Q: What does RS-DDH give for rhombohedral lanthanum gallate (R$\bar{3}$c, no. 167)?
A: The calculated band gap is 5.90 eV.
Measurements on LaGaO3 (Pnma) find a band gap of 4.4 eV.